Formula & Space group & Case & expt. & Method & Remark & Result \\
\hline
orthorhombic Cr$_{7}$C$_{3}$ & - & - & a = 4.526, b = 7.01, c = 12.142 Å (diffraction, on the paper's own axes) & rev-vdW-DF2 & - & lattice constant a 4.479 Å; lattice constant b 6.881 Å; lattice constant c 12.012 Å \\
hexagonal Ti$_{5}$Si$_{3}$ & - & - & bulk modulus = 140 GPa (single crystal, Hill average of elastic constants measured by resonance) & revPBE+D3 & - & bulk modulus 160 GPa \\
double perovskite Sr$_{2}$CaWO$_{6}$ & P2$_{1}$/c & - & - & r2SCAN+rVV10 & - & formation energy -3.1 eV per atom \\
K2CuNbS4 & Fddd & - & volume = 26.50 Å³/atom (diffraction) & PBEsol & - & volume 26 Å³ per atom \\
ThCr2Si2-type BaPd$_{2}$As$_{2}$ & I4/mmm & - & a = 4.486, c = 10.315 Å (high-temperature form, ThCr2Si2 type) & PBE & - & lattice constant a 4.527 Å; lattice constant c 10.592 Å \\
HfAu & P4/nmm & - & a = 3.46 Å (TiCu type (B11)) & PBE & - & lattice constant a 3.510 Å; lattice constant c 6.367 Å \\
MnSiO$_{3}$ clinopyroxene & - & - & - & HSEsol & in its own antiferromagnetic order & magnetic moment 0.0 μB per atom \\
ThSi2-type BaGe$_{2}$ & - & - & a = 4.769, c = 14.737 Å (diffraction) & vdW-DF-cx & - & lattice constant a 4.721 Å; lattice constant c 14.672 Å \\
Mg3Cd & P63/mmc & - & formation enthalpy = -22.6 kJ/mol for Mg3Cd (298 K) & AM05 & - & formation energy -0.1 eV per atom \\
chalcopyrite CuGaTe$_{2}$ & - & - & - & r²SCAN & - & elastic constant C33 78.8 GPa; elastic constant C44 37.6 GPa; elastic constant C66 38.0 GPa \\
rock-salt RbCl & Fm$\bar{3}$m & - & bulk modulus = 15.6 GPa (ultrasonic) & PBE & - & bulk modulus 14 GPa \\
CsInTe$_{2}$ & C2/c & at the r2SCAN+rVV10 geometry & - & LC-ωPBE & - & calculated least direct gap 6.80 eV \\
pyrite CoS$_{2}$ & - & - & formation enthalpy = -32.1 kcal/mol (cattierite, 298 K) & r²SCAN & - & formation energy -0.5 eV per atom \\
SbAs & R3m & - & a = 4.066, c = 10.889 Å (single crystal, 295 K, single-crystal X-ray diffraction) & PBE+D3 & - & lattice constant a 4.063 Å; lattice constant c 10.513 Å \\
UO & Fm-3m & - & - & PBE & - & magnetic moment 1.0 μB per atom \\
triclinic CuWO4 & P-1 & on the r2SCAN structure & band gap = 2.3 eV (triclinic, wolframite-related, 300 K, optical absorption) & LAK & - & calculated band gap 1.6 eV \\
L12 ZrRh$_{3}$ & - & - & a = 3.928 Å (Cu3Au-type, zirconium-rich end of homogeneity range) & optB88-vdW & - & lattice constant a 3.954 Å \\
Na2ZnGe2S6 & Cc & on the r2SCAN structure & band gap = 3.25 eV & HISS & - & calculated least direct gap 4.01 eV \\
Ga$_{4}$SnS$_{7}$ & Pc & - & a = 7.269, b = 6.361, c = 12.408 Å (293 K, X-ray diffraction, on the paper's own axes) & optB88-vdW & - & lattice constant a 7.333 Å; lattice constant b 6.417 Å; lattice constant c 12.546 Å; cell angle β 106.67 degrees \\
smithsonite (ZnCO$_{3}$) & - & - & bulk modulus = 124 GPa (compression equation of state) & PBE & - & bulk modulus 114 GPa \\
LiBa$_{4}$Ga$_{5}$Se$_{12}$ & P$\bar{4}$2$_{1}$c & at the r2SCAN+rVV10 geometry & - & HISS & - & calculated least direct gap 3.34 eV \\
ZnAl2O4 spinel & Fd-3m & - & a = 8.1 Å (H1_1 (spinel type), diffraction) & vdW-DF2 & - & lattice constant a 8.274 Å \\
BaMn$_{2}$P$_{2}$ & I4/mmm & - & - & LAK & - & bulk modulus 53 GPa \\
B1 SmTe & - & explicit 4f valence electrons & - & r2SCAN0 & - & magnetic moment 3.0 μB per atom \\
NaGe$_{3}$P$_{3}$ & Pmc2$_{1}$ & r2SCAN-optimized structure & - & r2SCAN0 & - & calculated least direct gap 2.86 eV \\
B2 TlCl & - & - & a = 3.842 Å (cubic, 298 K, asymmetric X-ray film method) & BLYP & - & lattice constant a 4.018 Å \\
Ti4O7 & P-1 & - & - & r2SCANh & in its own antiferromagnetic order & magnetic moment 0.0 μB per atom \\
K & Im$\bar{3}$m & - & a = 5.225 Å (bcc, low temperature, samples possibly strained) & BEEF-vdW & - & lattice constant a 5.313 Å \\
topaz-OH (Al$_{2}$SiO$_{4}$(OH)$_{2}$) & Pnma & - & - & revPBE+D3 & - & volume 8 Å³ per atom \\
Ba2B10O17 & P-1 & - & - & PBE0 & it relaxed far from the starting structure & formation energy -2.7 eV per atom \\
alpha-NaSbS$_{2}$ & - & - & - & r2SCAN+D3 & - & formation energy -0.8 eV per atom \\
SrMg$_{3}$SiN$_{4}$ & I4$_{1}$/a & - & - & HSE06 & - & formation energy -1.0 eV per atom \\